Simulation summary

Compound & Symmetry & Case & Functional & Remark & Result & experimental value \\
\hline
orthorhombic manganese phosphide MnP & Pnma, #62 & - & r²SCAN & - & maximum atomic magnetic moment μ$_{max}$ 2.64 μB; magnetisation μ$_{0M}$ 0.00 T; absolute DOS spin polarization at E$_F$ 0.00 %; FM stabilisation energy against the most favourable competing order -29 meV per magnetic atom & ordered moment 1.29 μB (for Mn), saturation moment per atom 0.645 μB (0 K) \\
Zr3CuO & Cmcm & (001) surface & r²SCAN & - & specific surface energy 1.93 J/m^2 & - \\
orthorhombic La$_3$SbSe$_6$ & Cmc2$_1$, #36 & - & an optimally tuned hybrid (PBE-based, with a spin-orbit correction) & - & calculated optimally tuned hybrid-functional separation between the lowest direct gap and the fundamental gap 0.05 eV & - \\
monoclinic scandium germanide Sc$_5$Ge$_2$ & C2/c, #15 & (11$\bar{1}$) surface & r²SCAN & - & work function φ 3.35 eV & - \\
1:2 ordered perovskite Ba$_3$MgTa$_2$O$_9$ & - & - & an optimally tuned hybrid with spin-orbit coupling & - & calculated energy band gap 5.48 eV & - \\
Rb3Ta(O2)4 & I-42m & - & HSE06 & - & calculated energy band gap 5.45 eV & - \\
rhombohedral aluminum sulfide AlS & R3m, #160 & Ni$_{\mathrm{i}}$ & the study of a defect (r2SCAN+rVV10, against HSE06's band edges) & - & ΔH$_f$ of the defect at E$_F$ = E$_{VBM}$ + E$_g$/2 in its most favorable growth limit 1.69 eV; interstitial formation energy at mid-gap (elemental reference) 0.08 eV & - \\
orthorhombic Rb$_2$Pt(CN)$_4$ & Imma, #74 & (100) surface & r²SCAN & - & specific surface energy 0.21 J/m^2 & - \\
ScRu2Sb & Fm-3m & (210) surface & r2SCAN+rVV10 & - & specific surface energy 2.45 J/m^2 & - \\
one-dimensional long-period superstructure PdCu$_3$ & P4/mmm, #123 & - & r²SCAN & - & cell volume per atom 12.4 Å^3/atom & PdCu3 (P4mm): volume 12.61 Å³/atom (diffraction) \\
monoclinic AlC$_4$N$_2$H$_4$Br$_3$ & C2/c, #15 & (111) surface & r2SCAN+D4 & - & specific surface energy 0.18 J/m^2 & - \\
Nb$_2$GeC MAX phase & - & (10$\bar{1}$1) surface & r²SCAN & - & specific surface energy 2.15 J/m^2 & - \\
orthorhombic cesium tin arsenide Cs$_2$SnAs$_2$ & Ibam, #72 & - & HSE06 & - & calculated energy band gap 1.68 eV & - \\
La3SbI3 & I4132 & (110) surface & r²SCAN & - & r²SCAN adsorption energy E$_{ads}$ of molecularly adsorbed H$_2$ -0.21 eV & - \\
triclinic barium palladium hafnium oxide BaPdHf$_7$O$_{16}$ & P1, #1 & (11$\bar{1}$) surface & r²SCAN & may be polar & specific surface energy 1.03 J/m^2 & - \\
Mg2HgZnSe4 & I-42m & - & DD-r2SCANH with spin-orbit coupling & - & difference between the lowest direct and fundamental band gaps (E$_{dir}$ − E$_g$) in DD-r2SCANH 0.00 eV & - \\